intermetallic ScTiBe₂ in Fm3̄m was studied in a learned potential, on a structure that the potential relaxed and DFT didn't, where its equilibrium volume V_0 from ML force field relaxation only (no DFT relaxation) equals 14.09 Å³/atom, its formation energy from a machine-learning potential on its own relaxed structure without DFT relaxation equals -0.044 eV per atom and its MLIP energy above competing phases (MLIP-relaxed structure, no DFT relaxation) equals 79 meV per atom.
YCuCl (yttrium copper chloride) in P3̄m1 was studied in a learned potential, on a structure that the potential relaxed and DFT didn't, where its equilibrium volume V_0 from ML force field relaxation only (no DFT relaxation) equals 22.76 Å³/atom, its formation energy from a machine-learning potential on its own relaxed structure without DFT relaxation equals -1.229 eV per atom and its MLIP energy above competing phases (MLIP-relaxed structure, no DFT relaxation) equals 85 meV per atom.
Within a learned potential, on a structure that the potential relaxed and DFT didn't, NaYO₄ (sodium yttrium oxide) in Fddd is found to have an equilibrium volume V_0 from ML force field relaxation only (no DFT relaxation) of 12.28 Å³/atom, a formation energy from a machine-learning potential on its own relaxed structure without DFT relaxation of -2.027 eV per atom and a MLIP energy above competing phases (MLIP-relaxed structure, no DFT relaxation) of 93 meV per atom.
Within a learned potential, on a structure that the potential relaxed and DFT didn't, SbAsO₄ in Pna2₁ is found to have an equilibrium volume V_0 from ML force field relaxation only (no DFT relaxation) of 12.15 Å³/atom, a formation energy from a machine-learning potential on its own relaxed structure without DFT relaxation of -1.464 eV per atom and a MLIP energy above competing phases (MLIP-relaxed structure, no DFT relaxation) of 36 meV per atom. Measurements on SbAsO4 (P21/m) find a volume of 14.65 Å³/atom (diffraction).
Mg₃IrH₆ (magnesium iridium hydride) in C2/m was studied in a learned potential, on a structure that the potential relaxed and DFT didn't, where its equilibrium volume V_0 from ML force field relaxation only (no DFT relaxation) equals 9.85 Å³/atom, its formation energy from a machine-learning potential on its own relaxed structure without DFT relaxation equals -0.230 eV per atom and its MLIP energy above competing phases (MLIP-relaxed structure, no DFT relaxation) equals 116 meV per atom.
CuBeSi (copper beryllium silicide) in F4̄3m was studied in a learned potential, on a structure that the potential relaxed and DFT didn't, where its equilibrium volume V_0 from ML force field relaxation only (no DFT relaxation) equals 12.11 Å³/atom, its formation energy from a machine-learning potential on its own relaxed structure without DFT relaxation equals 0.156 eV per atom and its MLIP energy above competing phases (MLIP-relaxed structure, no DFT relaxation) equals 222 meV per atom.
Mg5Ga3 in C2/m was studied in a learned potential, on a structure that the potential relaxed and DFT didn't, where its equilibrium volume V_0 from ML force field relaxation only (no DFT relaxation) equals 20.20 Å³/atom, its formation energy from a machine-learning potential on its own relaxed structure without DFT relaxation equals -0.108 eV per atom and its MLIP energy above competing phases (MLIP-relaxed structure, no DFT relaxation) equals 28 meV per atom.
KHf3AuBi4 in P3m1 was studied in a learned potential, on a structure that the potential relaxed and DFT didn't, where its equilibrium volume V_0 from ML force field relaxation only (no DFT relaxation) equals 28.37 Å³/atom, its formation energy from a machine-learning potential on its own relaxed structure without DFT relaxation equals -0.205 eV per atom and its MLIP energy above competing phases (MLIP-relaxed structure, no DFT relaxation) equals 182 meV per atom.